Calculated properties

Crystal & Symmetry & Theory & Atomic volume [A^3/atom] & experiment \\
\hline
Tm$_6$Fe$_2$Cd & Immm, no. 71 & r²SCAN & 24 & - \\
Y$_4$GaN$_3$ & P6$_3$/mmc, no. 194 & r²SCAN & 17 & - \\
Y$_3$TaO$_7$ & C222$_1$, no. 20 & r²SCAN & 13 & volume = 13.17 Å³/atom (diffraction) \\
Fe$_2$TiSi & Fm$\bar{3}$m, no. 225 & r²SCAN & 11 & - \\
Ba2Ga3Ge & P3m1 & r²SCAN & 28 & - \\
La$_3$Mg$_7$Ga$_4$ & C2/m, no. 12 & r²SCAN & 24 & - \\